{"compound": "Cr2Ta3", "space_group": "I4/mmm, no. 139", "method": "DFT-PBEsol", "volume [Å³/atom]": 15}
{"compound": "Ge7Pb", "space_group": "P-4m2, no. 115", "method": "DFT-HSE06", "computed band gap [eV]": 0.0}
{"compound": "Cl6Rb2S", "space_group": "Fm-3m, no. 225", "method": "DFT-PBEsol", "lowest optical phonon at the zone centre (negative if imaginary) [cm⁻¹]": 50.25, "mean electronic relative permittivity": 3.716, "long-wavelength refractive index (mean over directions)": 1.928, "birefringence (extraordinary less ordinary index)": 0.000}
{"compound": "CaMgGe", "space_group": "P4/nmm", "method": "DFT-r2SCAN", "lattice constant a [Å]": 4.400, "lattice constant c [Å]": 7.311, "density [g/cm³]": 3.215, "mean distance to the nearest neighbour [Å]": 2.881, "mean distance from Ge to its 9 nearest neighbours [Å]": 3.009}
{"compound": "Ca2Ni2Rh", "space_group": "Immm, no. 71", "method": "DFT-r2SCAN", "lattice constant a [Å]": 4.300, "lattice constant b [Å]": 4.854, "lattice constant c [Å]": 8.775, "density [g/cm³]": 5.447, "mean distance to the nearest neighbour [Å]": 2.631}
{"compound": "ScGaCo2", "space_group": "I4/mmm", "method": "PET-OMat-S (machine-learned potential)", "highest zone-centre vibration of the computed cell [cm⁻¹]": 284.2}
{"compound": "α-PbO2-type GeO2", "observed": "GeO2 (rutile, P42/mnm): band gap 4.68 eV (10 K, optical absorption)", "method": "TASK", "computed smallest direct gap [eV]": 3.506}
{"compound": "Ru3PdAl4", "space_group": "Im-3m", "method": "DFT-PBEsol", "volume [Å³/atom]": 13}
{"compound": "ordered AlAs0.5Sb0.5", "space_group": "I-42d, no. 122", "system": "ε_biax = +2.4% in the (001) plane, all other strains zero", "method": "DFT-r2SCAN", "mean distance to the nearest neighbour [Å]": 2.564, "shortest distance from Sb to its first shell of neighbours [Å]": 2.702, "longest distance from Sb to its first shell of neighbours [Å]": 2.702}
{"compound": "beta-O5V2", "system": "+1.2% uniaxial strain parallel to [100]", "observed": "unstrained O5V2 (Pmmn): volume 12.91 Å³/atom (diffraction)", "method": "DFT (LDA)", "volume [Å³/atom]": 11}
{"compound": "InSbS3", "space_group": "Cmc21", "system": "-1.2% uniaxial strain along [010]", "method": "rVV10", "volume [Å³/atom]": 25}
{"compound": "AgAl2AuSe4", "space_group": "I-4, no. 82", "method": "DFT-HSE06", "volume [Å³/atom]": 25}
{"compound": "GaTeY2", "space_group": "R-3m, no. 166", "method": "DFT-HSE06", "remark": "doubtful: it includes the strain energy of another functional's geometry", "formation energy [eV/atom]": -1.1}
{"compound": "CsRbS", "space_group": "P63/mmc", "method": "DFT-r2SCAN", "computed band gap [eV]": 3.0}
{"compound": "Ta2NiIrPt2Zn2", "space_group": "C222", "system": "+1.6% biaxial strain in the (001) plane, other dimensions held", "method": "CHGNet 0.3.0 (machine-learned potential)", "energy relative to the unstrained cell [meV/atom]": 10.03, "mean in-plane stress, positive in tension [GPa]": 6.405}
{"compound": "ordered Sn0.5Si0.5O2", "space_group": "I-4, no. 82", "system": "+3% biaxial strain parallel to (001)", "method": "DFT-PBEsol", "volume [Å³/atom]": 18}
{"compound": "Mn3Fe5", "space_group": "R32", "method": "SevenNet-l3i5 (machine-learned potential)", "remark": "doubtful: it relaxed to a cell whose proportions differ from the given one's by over 8%", "volume [Å³/atom]": 11}
{"compound": "CaCdPH", "space_group": "R-3m", "method": "rev-vdW-DF2", "electron effective mass [m_e]": 0.52}
{"compound": "Nb2C", "space_group": "P-3m1", "method": "PBEsol+DMFT", "largest lasting moment of a d shell in the paramagnet [μB]": 0.032, "largest instantaneous moment of a d shell [μB]": 1.683, "mass enhancement of the quasiparticles": 1.078}
{"compound": "WRe2S5Te", "space_group": "P3m1", "system": "on the lattice of WTa2S5Te", "method": "r2SCAN+D3(BJ)", "remark": "without LO-TO splitting", "highest zone-center phonon [cm-1]": 414}
{"compound": "Al4As7In3", "space_group": "R3m, no. 160", "method": "vdW-DF-C09", "hole mass (harmonic mean over directions) [m_e]": 0.147}
{"compound": "WNi3", "space_group": "Pm-3n", "method": "r2SCAN-L", "volume [Å³/atom]": 12}
{"compound": "MoSiGe", "space_group": "P3212", "system": "+1.5% biaxial strain in the (0001) plane", "method": "DFT-PBEsol", "energy relative to the unstrained cell [meV/atom]": 7.052, "mean in-plane stress, positive in tension [GPa]": 5.208}
{"compound": "Ba4SnSiSe8", "space_group": "Pm", "method": "DFT-r2SCAN", "lowest optical phonon at the zone centre (negative if imaginary) [cm⁻¹]": 12.68, "mean electronic relative permittivity": 5.176, "long-wavelength refractive index (mean over directions)": 2.275}
{"compound": "Al2Ru", "space_group": "I4/mmm, no. 139", "method": "PET-OMAD-S (machine-learned potential)", "shear modulus (Hill average) [GPa]": 108.9, "Young's modulus (Hill average) [GPa]": 268.1, "elastic constant C11 [GPa]": 281.1, "elastic constant C12 [GPa]": 114.9, "elastic constant C13 [GPa]": 112.4, "elastic constant C33 [GPa]": 254.9}
{"compound": "AlMo4Ru3", "space_group": "P4/mmm, no. 123", "method": "PET-OMAD-S (machine-learned potential)", "formation energy [eV/atom]": 0.0}
{"compound": "YPt2Cu", "space_group": "P4/mmm", "system": "on the lattice of YPt2Pd", "method": "DFT-PBEsol", "resistivity times mean free path, ρλ (in the basal plane) [10⁻¹⁶ Ω m²]": 23.92, "resistivity times mean free path, ρλ (along c) [10⁻¹⁶ Ω m²]": 22.05}
{"compound": "L12 CuPt3", "method": "HISS", "remark": "doubtful", "density of states within about 0.4 eV of the Fermi level [states/eV per atom]": 0.499}
{"compound": "As2O5Zr", "space_group": "Cmc2_1, no. 36", "method": "r2SCAN+D3(BJ)", "electron effective mass [m_e]": 1.02}
{"compound": "Ru3W", "space_group": "P6_3/mmc, no. 194", "system": "in the TaRu3 lattice", "method": "DFT-HSE06", "density of states within about 0.2 eV of the Fermi level [states/eV per atom]": 0.924}
{"compound": "HfO6SiSn2", "space_group": "R3, no. 146", "system": "-1% biaxial strain parallel to (0001)", "method": "DFT-PBEsol", "computed band gap [eV]": 1.9}
{"compound": "BiCa2I", "space_group": "R-3m, no. 166", "method": "PET-OMAD-S (machine-learned potential)", "shear modulus (Hill average) [GPa]": 13.71, "Young's modulus (Hill average) [GPa]": 34.76, "elastic constant C11 [GPa]": 47.43, "elastic constant C12 [GPa]": 16.89, "elastic constant C13 [GPa]": 16.08, "elastic constant C33 [GPa]": 34.62}